Crystal; Space group; Method; Result; observed
gamma-FeO(OH); Cmc21; r²SCAN+U+rVV10; "largest atomic moment 3.97 μB; magnetisation 0.00 T; lead of parallel spins over the best other order -106 meV per magnetic atom"; "FeO(OH) (Pnma): ordered moment = 4.45 μB (powder, for Fe, neutron diffraction); FeO(OH) (goethite, Pnma): saturation magnetisation = 0.0025 T (weak moment from uncompensated spins at vacancies)"
TlCoCl3; #167; r²SCAN+U; "largest atomic moment 2.65 μB; magnetisation 0.00 T; lead of parallel spins over the best other order -75 meV per magnetic atom"; -
Cr(OH)Cl2·H2O; #8; r²SCAN+U+rVV10; "largest atomic moment 2.43 μB; magnetisation 0.34 T; lead of parallel spins over the best other order 0.8 meV per magnetic atom"; -
VO; #160; r²SCAN+U; "largest atomic moment 2.19 μB; magnetisation 0.00 T; lead of parallel spins over the best other order -310 meV per magnetic atom"; -
GdSc2B6; P6/mmm; r²SCAN; "largest atomic moment 7.12 μB; magnetisation 0.89 T; size of the spin polarisation at Fermi level 0.0 %; lead of parallel spins over the best other order 0.0 meV per magnetic atom"; -
Ca2CoRuO6; #14; r²SCAN; "largest atomic moment 1.49 μB; magnetisation 0.33 T; lead of parallel spins over the best other order 27 meV per magnetic atom"; -
K2CoO3; #12; r²SCAN+U; "largest atomic moment 2.84 μB; magnetisation 0.00 T; lead of parallel spins over the best other order -326 meV per magnetic atom"; -
Y3UN4; Pm-3m; r²SCAN; "largest atomic moment 1.58 μB; magnetisation 0.00 T; size of the spin polarisation at Fermi level 0.0 %"; -
Fe3Cr2O7F7; #8; PBE; "largest atomic moment 3.76 μB; magnetisation 0.14 T; lead of parallel spins over the best other order -201 meV per magnetic atom"; -
CeAsTe; #62; r²SCAN; "largest atomic moment 0.98 μB; magnetisation 0.14 T; size of the spin polarisation at Fermi level 71 %; lead of parallel spins over the best other order 3 meV per magnetic atom"; -
MnWICl4; #5; r²SCAN+U; "largest atomic moment 4.36 μB; magnetisation 0.00 T; lead of parallel spins over the best other order -181 meV per magnetic atom"; -
Eu2NiRh; #38; r²SCAN; "largest atomic moment 6.78 μB; magnetisation 1.70 T; size of the spin polarisation at Fermi level 67 %"; -
CuNi4O5; C2/m; r²SCAN; "largest atomic moment 1.57 μB; magnetisation 0.00 T"; -
Tl2FeAlO4; #82; r²SCAN+U; "largest atomic moment 3.80 μB; magnetisation 0.00 T; lead of parallel spins over the best other order -4 meV per magnetic atom"; -
NaMoF4; #13; PBE; "largest atomic moment 0.75 μB; magnetisation 0.00 T; lead of parallel spins over the best other order -238 meV per magnetic atom"; -
CaFeSi; #129; r²SCAN; "largest atomic moment 2.56 μB; magnetisation 0.00 T; size of the spin polarisation at Fermi level 0.0 %"; -